compound & space group & system & theory & remark & E$_{form}$ [eV/atom] & experimental value \\
\hline
Pd$_{2}$TeSe$_{3}$ & P2$_{1}$ & - & optB88-vdW & doubtful: it includes the strain energy of another functional's geometry & -0.22 & - \\
monoclinic InGaO3 & C2/m & - & DFT-LDA & - & -1.96 & - \\
cubic spinel ZnIn$_{2}$O$_{4}$ & - & - & DFT (PBEsol) & - & -1.61 & - \\
YAuGe & P6$_{3}$mc & - & PET-OMat-S (machine-learned potential) & - & -0.85 & - \\
SnSi$_{4}$C$_{3}$Ge$_{2}$ & R3m & - & r2SCAN+SOC & doubtful: it includes the strain energy of another functional's geometry & 0.39 & - \\
Al$_{2}$PAs & R3m & - & SCAN & doubtful: it includes the strain energy of another functional's geometry & -0.66 & - \\
BiSbSeTe2 & Pm & sheet, 1 layer & PET-OMat-S+D3(BJ) (machine-learned potential) & - & -0.15 & - \\
Cs$_{3}$AlO$_{3}$ & P2$_{1}$/c & - & DFT (PBE) & doubtful: it includes the strain energy of another functional's geometry & -1.84 & - \\
tetragonal TlInSe$_{2}$ & I4/mcm & - & DFT (PBE) & - & -0.53 & - \\
Fe$_{7}$WNi$_{2}$ & Amm2 & - & WC & doubtful: it includes the strain energy of another functional's geometry & 0.03 & - \\
CrNbC2 & P-6m2 & - & MACE-MPA-0 (machine-learned potential) & - & 0.00 & - \\
ZnCdIn$_{4}$S$_{8}$ & F$\bar{4}$3m & - & MACE-MPA-0 (machine-learned potential) & - & -0.61 & - \\
stage-1 LiC$_{6}$ & - & - & DFT-LDA & doubtful: it includes the strain energy of another functional's geometry & -0.05 & - \\
Ta$_{3}$S$_{5}$Te & Cm & isolated sheet, 1 layer & MACE-MPA-0 (machine-learned potential) & doubtful: it includes the strain energy of another functional's geometry & -0.90 & - \\
Ge$_{2}$Ga$_{2}$Te$_{5}$ & P$\bar{3}$m1 & - & DFT (PBE) & doubtful: it includes the strain energy of another functional's geometry & -0.13 & - \\
alpha-Si$_{3}$N$_{4}$ & P31c & - & DFT (PBEsol) & - & -1.26 & formation enthalpy -1.227 eV/atom (powder, 298.15 K, fluorine combustion calorimetry) \\
Zn2CdGa2GeO8 & Cm & - & DFT (PBE) & - & -1.48 & - \\
WMoS2Te2 & Pm & sheet, 1 layer & PET-OMAD-S (machine-learned potential) & doubtful: it includes the strain energy of another functional's geometry & -0.51 & - \\
VTaC$_{2}$ & P4/mmm & - & DFT (PBEsol) & doubtful: it includes the strain energy of another functional's geometry & -0.52 & - \\
W$_{2}$CoB$_{2}$ & Immm & - & RPBE & doubtful: it includes the strain energy of another functional's geometry & -0.44 & - \\
HfO2 & P42/nmc & - & r2SCAN meta-GGA & doubtful: it includes the strain energy of another functional's geometry & -3.88 & HfO2 (phase not stated): formation enthalpy -3.955 eV/atom (298.15 K, combustion calorimetry) \\
Ta$_{3}$TiZn$_{2}$Si$_{2}$ & Fmm2 & - & MACE-MPA-0 (machine-learned potential) & - & -0.20 & - \\
CeLaTe6 & Amm2 & - & PBE+D3 & doubtful: it includes the strain energy of another functional's geometry & -1.01 & - \\
Sb2Se2Te & R3m & sheet, 1 layer & PBE+D3(BJ) & - & -0.15 & - \\